DFT results

Task: estimate the SevenNet-l3i5 (machine-learned potential) result for tetragonal Sc$_{3}$Au$_{2}$Ga [P4/mmm].
Answer: K$_{0}$ 98 GPa

Task: estimate the r²SCAN result for trigonal TaCr$_{3}$Al$_{2}$C$_{2}$ [P3m1].
Answer: K$_{0}$ 200 GPa

Task: estimate the r²SCAN result for tetragonal Zr$_{4}$MnPd$_{3}$ [P4/mmm].
Answer: K$_{0}$ 150 GPa

Task: estimate the MACE-MPA-0 (machine-learned potential) result for monoclinic Na$_{2}$YSbO$_{4}$ [P2/m].
Answer: K$_{0}$ 74 GPa

Task: estimate the r²SCAN result for delafossite ScAgO$_{2}$.
Answer: K$_{0}$ 136 GPa

Task: estimate the PET-OMat-S (machine-learned potential) result for rhombohedral Cd$_{6}$S$_{5}$Te [R3].
Answer: K$_{0}$ 49 GPa

Task: estimate the GGA-PBEsol result for Fr4ZnP2 [R-3m] (on the lattice of Fr4CdP2).
Answer: K$_{0}$ 11 GPa

Q: What does SOGGA11 give for NaAg3HfS4 [P-43m]?
A: The K$_{0}$ is 26 GPa.

Task: estimate the PET-MAD-S 1.6+D3(BJ) (machine-learned potential) result for Ba2SrPbS4 [P2/m].
Answer: K$_{0}$ 51 GPa

Q: What does PET-OMat-S+D3(BJ) (machine-learned potential) give for Cu2ZnTiS4 [Pmn21, #31]?
A: The K$_{0}$ is 85 GPa.

Q: What does MACE-MPA-0+D3(BJ) (machine-learned potential) give for monoclinic LaAuS$_{2}$ [Pc]?
A: The K$_{0}$ is 24 GPa.

Task: estimate the PET-MAD-S 1.6 (machine-learned potential) result for InGeSb [Cm].
Answer: K$_{0}$ 49 GPa

Task: estimate the r²SCAN result for VCrFe4 [F-43m] (remark: doubtful).
Answer: K$_{0}$ 146 GPa

Task: estimate the r²SCAN result for rock-salt beryllium oxide.
Answer: K$_{0}$ 262 GPa
Measurements on BeO (P63mc) find a bulk modulus of 224.4 GPa.

Task: estimate the PET-OMat-S (machine-learned potential) result for Ba2LiAg3Sn4 [P-4m2].
Answer: K$_{0}$ 43 GPa

Task: estimate the HISS result for tetragonal Mg$_{4}$LaIn$_{3}$ [P4/mmm].
Answer: K$_{0}$ 47 GPa

Task: estimate the GGA-PBEsol result for tetragonal Mo$_{2}$RhAl [P4/mmm] (on the lattice of Mo2RhCo).
Answer: K$_{0}$ 328 GPa

Q: What does PET-MAD-S 1.6 (machine-learned potential) give for Al3GaInSb5 [R3m, no. 160] (R3m chemical order, 21% hetero-pairs)?
A: The K$_{0}$ is 48 GPa.

Q: What does GGA-PBEsol give for V2Co3 [Cmcm]?
A: The K$_{0}$ is 239 GPa.

Task: estimate the MACE-MPA-0 (machine-learned potential) result for tetragonal Fe$_{4}$PtPd$_{2}$Ni$_{3}$ [P4mm].
Answer: K$_{0}$ 181 GPa

Q: What does GGA-PBEsol give for trigonal Rh$_{2}$Cu$_{7}$ [P-31m]?
A: The K$_{0}$ is 195 GPa.

Task: estimate the MACE-MPA-0 (machine-learned potential) result for tetragonal Mg$_{2}$HfPb [P4/mmm].
Answer: K$_{0}$ 63 GPa

Task: estimate the MACE-MPA-0 (machine-learned potential) result for orthorhombic MoIr$_{2}$Co [Amm2].
Answer: K$_{0}$ 321 GPa

Task: estimate the MACE-MPA-0 (machine-learned potential) result for monoclinic Mg$_{2}$Al$_{2}$MnS$_{6}$ [C2/m].
Answer: K$_{0}$ 66 GPa

Task: estimate the LDA result for CrCo4Ga3 [P4/mmm].
Answer: K$_{0}$ 228 GPa

Q: What does SevenNet-0 (machine-learned potential) give for orthorhombic TaRh$_{2}$B$_{4}$ [Immm] (on the lattice of TaCo2B4)?
A: The K$_{0}$ is 470 GPa.

Task: estimate the EAM (force field) result for orthorhombic Fe$_{4}$Ni$_{5}$Pt [Amm2].
Answer: K$_{0}$ 158 GPa

Task: estimate the GGA-PBEsol result for tetragonal Mn$_{4}$Pd$_{3}$Ni [I4/mmm].
Answer: K$_{0}$ 157 GPa

Task: estimate the PET-OMat-S (machine-learned potential) result for tetragonal Rb$_{2}$CdPbTe$_{4}$ [P4/nbm].
Answer: K$_{0}$ 17 GPa

Task: estimate the HSE result for trigonal Fr$_{2}$SnH$_{6}$ [P-3m1].
Answer: K$_{0}$ 13 GPa

Q: What does PET-OMat-S (machine-learned potential) give for CrCu5 [Cmmm]?
A: The K$_{0}$ is 128 GPa.

Q: What does PET-OMat-S (machine-learned potential) give for orthorhombic GdCoGe$_{3}$ [Pmn2$_{1}$]?
A: The K$_{0}$ is 90 GPa.